Simulation summary

Calculations on orthorhombic MnAg5 [Cmmm, no. 65] with HSE06 hybrid DFT yield a cell volume per atom of 17.6 Å^3/atom.

With HSE06 hybrid DFT, we obtain for BaSrRu2Rh4In8 [P2/m] a cell volume per atom of 22.0 Å^3/atom.

Calculations on orthorhombic PSF3 [Pmn2_1, no. 31] (at 2 GPa) with rev-vdW-DF2 yield a cell volume per atom of 16.2 Å^3/atom.

With r²SCAN+rVV10, we obtain for trigonal NaCuCdS2 [P3m1, no. 156] a cell volume per atom of 19.7 Å^3/atom.

With MS-B86bl, we obtain for hexagonal LiAlO2 [P6_3/mmc, no. 194] (at 8 GPa) a cell volume per atom of 9.4 Å^3/atom. Measurements on LiAlO2 (P41212) at ambient pressure find a volume of 10.43 Å³/atom (345 K, diffraction).

With SevenNet-0 (machine-learned potential), we obtain for orthorhombic Mn5CoSi6 [Immm, no. 71] (remark: not the ground state) a cell volume per atom of 13.7 Å^3/atom.

Calculations on orthorhombic In3Ga5Sb5As3 [Pmm2, no. 25] (+0.5% biaxial strain in the (100) plane) with DFT (PBEsol) yield a cell volume per atom of 28.7 Å^3/atom.

With r2SCAN meta-GGA, we obtain for cubic NaSrHfNbO6 [F-43m, no. 216] a cell volume per atom of 13.1 Å^3/atom.

Calculations on monoclinic Cd4HgO5 [C2/m, no. 12] (+2.4% biaxial strain in the (001) plane) with DFT (PBEsol) yield a cell volume per atom of 13.6 Å^3/atom.

With DFT (PBEsol), we obtain for tetragonal K2HgSiSe4 [I-42m, no. 121] a cell volume per atom of 26.7 Å^3/atom.

Calculations on trigonal Mg2LaAs2 [P-3m1, no. 164] (+4.5% biaxial strain in the (0001) plane) with mBEEF yield a cell volume per atom of 25.1 Å^3/atom.

Calculations on monoclinic NbRu3O8 [C2/m, no. 12] with PET-MAD-S 1.6 (machine-learned potential) yield a cell volume per atom of 10.8 Å^3/atom.

With HSE06 hybrid DFT, we obtain for rhombohedral Hf2NbMo3 [R-3m, no. 166] (-2% biaxial strain in the (0001) plane) a cell volume per atom of 17.8 Å^3/atom.

Calculations on monoclinic C3H5AuClN [P2_1/m, no. 11] (at 4 GPa) with r²SCAN+D3(BJ) yield a cell volume per atom of 10.0 Å^3/atom.

With vdW-DF2, we obtain for rhombohedral SrLaBiZrO6 [R3, no. 146] a cell volume per atom of 17.1 Å^3/atom.

With DFT (PBEsol), we obtain for monoclinic Zr8Ir5RhPd2 [Cm, no. 8] a cell volume per atom of 18.0 Å^3/atom.

Calculations on tetragonal Sc4Fe [I4/m, no. 87] with PET-OMat-S (machine-learned potential) yield a cell volume per atom of 21.1 Å^3/atom.

With rev-vdW-DF2, we obtain for CaIn2O4 [R-3m] a cell volume per atom of 15.0 Å^3/atom.

With PET-OMat-S (machine-learned potential), we obtain for 2H-CuAlO2 (+2.4% uniaxial strain along [11-20]) a cell volume per atom of 10.4 Å^3/atom. In the lab, unstrained CuAlO2 (P63/mmc) shows a volume of 9.99 Å³/atom (diffraction).

Calculations on trigonal Cd3Hg3SSe5 [P3m1, no. 156] with Stillinger-Weber (force field) yield a cell volume per atom of 27.4 Å^3/atom.

Calculations on monoclinic SrCaPd2Al4Si2 [C2, no. 5] with HSE06 hybrid DFT yield a cell volume per atom of 19.1 Å^3/atom.

Calculations on monoclinic AgNCO [P2_1/m, no. 11] (at 4.5 GPa) with HSE06+D3 yield a cell volume per atom of 13.1 Å^3/atom. Measurements on AgNCO (P21/m) at ambient pressure find a volume of 14.89 Å³/atom (diffraction).

With r²SCAN+rVV10, we obtain for tetragonal Ti2RuNi2Si5 [P4/mmm, no. 123] a cell volume per atom of 12.6 Å^3/atom.

With PET-OMat-S (machine-learned potential), we obtain for HfZrCo2Zn2 [Amm2] a cell volume per atom of 15.3 Å^3/atom.

Calculations on linzhiite (FeSi2) with MACE-MPA-0 (machine-learned potential) yield a cell volume per atom of 12.6 Å^3/atom. When FeSi2 (P4/mmm) is measured, the volume is 12.47 Å³/atom (diffraction).

With r²SCAN+D3(BJ), we obtain for trigonal Zr2TiS2Se4 [P3m1, no. 156] a cell volume per atom of 23.4 Å^3/atom.

Calculations on beta-Ta2N (-2.4% uniaxial strain along [1-100]) with r2SCAN meta-GGA yield a cell volume per atom of 13.2 Å^3/atom.

Calculations on NbRuCoGa [F-43m] with LAK yield a cell volume per atom of 14.6 Å^3/atom.

With rev-vdW-DF2, we obtain for trigonal ZrMo2O8 [P-3m1, no. 164] a cell volume per atom of 16.2 Å^3/atom. In experiments on ZrMo2O8 (C2/c), the volume is 13.00 Å³/atom (diffraction).

With MACE-MPA-0 (machine-learned potential), we obtain for Co2NiIr2Al5 [P1] (P1 order) a cell volume per atom of 12.7 Å^3/atom.

With r2SCAN meta-GGA, we obtain for hexagonal HfTaAl [P6_3/mmc, no. 194] a cell volume per atom of 18.2 Å^3/atom.

With MACE-MPA-0 (machine-learned potential), we obtain for tetragonal RuIn3 [P4_2/mnm, no. 136] (-2.4% uniaxial strain along [100]) a cell volume per atom of 22.6 Å^3/atom.